Computed values

At the r2SCAN level, monoclinic Na2CO3 ((001) in-plane biaxial strain of -1.5%) shows a theoretical minimum direct band gap of 4.912 eV.
According to MACE-MPA-0 (machine-learned potential), NbAs (I41md) has a Voigt–Reuss–Hill shear modulus of 96.12 GPa, a VRH Young's modulus of 244.1 GPa, a c11 of 323.7 GPa, a c12 of 144.8 GPa, a c13 of 115.6 GPa and a c33 of 225.5 GPa.
According to r2SCAN, a sheet of MoSnS4 (on the lattice of VSnS4) has a vacuum work function of 5.9 eV.
According to LDA, PtNiTe2 (R3m) has a formation energy from the elements of -0.2 eV/atom.
According to PBE+D3, BiGa2N3 (Imm2) has a theoretical E_gap of 0.0 eV.
According to PBEsol, PbCdSeTe (P3m1) has an effective mass of electrons of 0.33 m₀.
At the SevenNet-0 (machine-learned potential) level, MgIn2N2F2 (F-43m) shows a polycrystalline longitudinal elastic wave velocity vl of 4.685 km s⁻¹, a polycrystalline shear wave velocity of 2.189 km s⁻¹ and a ΘD (elastic) of 297.5 K.
Experiment gives LaRhSn (P-62m) a band gap of 0 eV (a metal, no gap). According to LDA, LaRhSn (P-62m) has a theoretical E_gap of 0.0 eV.
According to LAK, ZrAg5Sn2 (Pmm2) has a N(E) within ~0.2 eV of EF of 0.433 states/eV per atom.
At the PBEsol+SOC level, GaAl2 (P-3m1) (+3% uniaxial strain along [0001]) shows a N(E) within ~0.2 eV of EF of 0.387 states/eV per atom and an average vF of 14.28 10⁵ m/s.
At the PBE level, ordered Ta0.25Nb0.75P (C2/m) shows a formation energy from the elements of -0.6 eV/atom.
In the lab, unstrained MoO3 (P21/c) shows a volume of 13.34 Å³/atom (diffraction). At the PBEsol level, β′-MoO3 (P21/c) ((001) in-plane biaxial strain of -0.5%) shows a volume per atom of 14 A^3/atom.
In the lab, unstrained GaN (P63mc) shows a band gap of 3.3 eV (298 K). At the HSE06@PBE level, wurtzite GaN (P63mc) (-1.2% uniaxial strain along [1-100]) shows a theoretical minimum direct band gap of 3.192 eV.
According to HSE06@PBE, a 2D form of BiSbS3 (-1.6% in-plane biaxial strain) has a theoretical E_gap of 1.5 eV.
At the PBEsol level, W2MoSi6 (C222) (-1.5% uniaxial strain parallel to [001]) shows a strain energy of 3.599 meV per atom and a uniaxial stress (tension positive) of -5.787 GPa.
According to PBEsol, MoRuN2 (P63/mmc) has a N(E) within ~0.2 eV of EF of 0.709 states/eV per atom.